DFT results

Task: estimate the r2SCAN result for ScGa (Pm-3m).
Answer: volume 19 Å³/atom
In the lab, ScGa (Cmcm) shows a volume of 19.98 Å³/atom (diffraction).

Task: estimate the SevenNet-l3i5 (machine-learned potential) result for Al2GaScO6 (R3).
Answer: GH 95.05 GPa, Hill Young's modulus EH 246.1 GPa, C11 359.9 GPa, C12 157.5 GPa, C13 111.2 GPa and C33 323.8 GPa

Q: What does rigid-ion Morse (force field) give for orthorhombic strontium zirconium trioxide (Pnma) (biaxial ε∥ = +0.75%, (001) plane)?
A: The energy difference ΔE with respect to the unstrained lattice is 1.391 meV/atom and the direction-averaged in-plane stress σip (positive for tension) is 2.146 GPa.

Task: estimate the PBEsol result for ordered PbZr0.5Ti0.5O3 (Cm) (remark: doubtful: it includes the strain energy of another functional's geometry).
Answer: E_form -2.5 eV per atom

Q: What does LDA (VWN) give for ordered GeS0.5Se0.5 (P2_1/m) (remark: doubtful: it includes the strain energy of another functional's geometry)?
A: The total energy with respect to the Pmn21-ordered phase is -0.953 meV/atom.

Task: estimate the SevenNet-l3i5 (machine-learned potential) result for CdFeSb2S2 (Pm).
Answer: E_form -0.3 eV per atom

Task: estimate the PBE result for H4CoO2BrCl (Cm) (moments aligned ferromagnetically).
Answer: volume 14 Å³/atom

Q: What does PBE give for ordered Zn0.25Cd0.75S (Amm2) (Ima2 configuration)?
A: The E_form is -0.7 eV per atom.

Task: estimate the r2SCAN result for Y2ZnCrO6 (P21/c).
Answer: calculated E_CBM − E_VBM over the mesh k-points only (may exceed the true Eg, taken as 0 if below 0.1 eV) 0.35 eV

Task: estimate the PBE+D3(BJ) result for MoW2NbSe8 (Pmm2) (-3.6% uniaxial deformation along [001]).
Answer: calculated E_gap 0.0 eV

Task: estimate the PET-OMAD-S (machine-learned potential) result for Mg6GaSb (P-6m2).
Answer: E_form -0.1 eV per atom

Task: estimate the r2SCAN result for Cu5W (P6_322) (3 GPa).
Answer: volume change -1.526 %